Simulation summary

Q: What does PBE+D3(BJ) give for TiMo3S8 in P-6m2 (-1% biaxial strain in the (0001) plane)?
A: The strain energy is 3.168 meV/atom and the average in-plane normal stress (+ tensile, − compressive) is -2.728 GPa.

Task: estimate the GGA-PBEsol result for Y2Sc2InGa2N7 in Imm2.
Answer: computed energy gap 1.06 eV

Task: estimate the r²SCAN result for GaAl6N7 in R3m.
Answer: computed energy gap 3.42 eV

Task: estimate the GGA-PBE result for ordered Cs0.5Na0.5NbO3 in P4/mmm (remark: doubtful: it includes the strain energy of another functional's geometry).
Answer: E_form -2.36 eV per atom

Q: What does PBE+D3(BJ) give for ordered Hf0.5Zr0.5Cl3 in P312 (at 4.5 GPa)?
A: The density of states within about 0.2 eV of the Fermi energy is 0.704 states/eV per atom.

Task: estimate the HSE06@PBE result for K2Sb2Al2O7 in P-3m1.
Answer: computed direct gap Eg,dir 4.765 eV

Q: What does GLLB-SC give for GeSiP2 in P3m1 (at 1 GPa)?
A: The mh* (harmonic average over directions) is 0.445 mₑ.

Task: estimate the optB88-vdW result for NaLiCrO4 in Cmcm.
Answer: computed direct gap Eg,dir 2.629 eV

Task: estimate the GGA-PBEsol result for an ultrathin sheet of ScInSe2Te (remark: doubtful).
Answer: electron affinity 4.71 eV

Task: estimate the GGA-PBEsol result for Ruddlesden–Popper KLaTiO4.
Answer: computed direct gap Eg,dir 2.526 eV
In the lab, it shows a band gap of 4.09 eV (powder).

Task: estimate the LAK result for La2Co2I in P-6m2 (remark: doubtful: it includes the strain energy of another functional's geometry).
Answer: E_form -0.41 eV per atom

Q: What does GGA-PBE give for BaSr3Pb4 in Cm (+1% biaxial strain in the (001) plane, other dimensions held)?
A: The mean nearest-neighbour distance is 3.367 Å, the minimum first-shell distance around Pb is 3.160 Å and the maximum first-shell Pb–neighbour separation r_max is 3.875 Å.

Task: estimate the r2SCAN+D3(BJ)-ATM result for LaScAl2O6 in P4/mmm.
Answer: mean atomic volume 10.1 A^3/atom

Task: estimate the MACE-MPA-0+D3(BJ) (machine-learned potential) result for ordered Zn2Ge0.5Si0.5O4 in I-4 (+2% uniaxial strain along [110]).
Answer: strain energy 1.506 meV/atom and uniaxial tensile stress (negative in compression) 2.053 GPa

Task: estimate the GGA-PBE result for TiBiSc2O6 in R32.
Answer: magnetic moment per atom 0.08 Bohr magnetons per atom

Q: What does PET-OMat-S (machine-learned potential) give for ordered RuGe0.5Si0.5 in P21/m?
A: The mean atomic volume is 14.3 A^3/atom.

Q: What does r²SCAN give for HgTe in P3221?
A: The me* is 0.45 mₑ.
Experimentally, HgTe (zincblende, F-43m) has an electron mass of 0.028 m_e.

Q: What does PW91 give for Pt2IrAg in C2/m?
A: The computed energy gap is 0.00 eV.

Task: estimate the LDA result for NiAl5 in C2/m.
Answer: density of states within about 0.2 eV of the Fermi energy 0.383 states/eV per atom

Q: What does LDA give for Pb2CGe in P-6m2?
A: The lowest q = 0 optical phonon frequency ν_opt (minus sign if imaginary) is -151.0 cm⁻¹.

Q: What does r²SCAN give for an ultrathin sheet of ZrMoS4?
A: The ionization potential is 6.31 eV.

Q: What does PET-OMAD-S (machine-learned potential) give for NbV4Si3 in I4/mcm (+3.6% biaxial strain in the (001) plane)?
A: The strain energy is 41.46 meV/atom and the average in-plane normal stress (+ tensile, − compressive) is 12.98 GPa.

Q: What does LDA give for ordered In0.5Al0.5N in P3m1 (-0.5% uniaxial strain along [0001])?
A: The strain energy is 0.297 meV/atom and the uniaxial tensile stress (negative in compression) is -1.502 GPa.

Task: estimate the PET-MAD-S 1.6 (machine-learned potential) result for ordered Ge0.5Sn0.5HfC in Imm2.
Answer: modulus of rigidity (Hill average) 37.26 GPa and E_VRH 101.3 GPa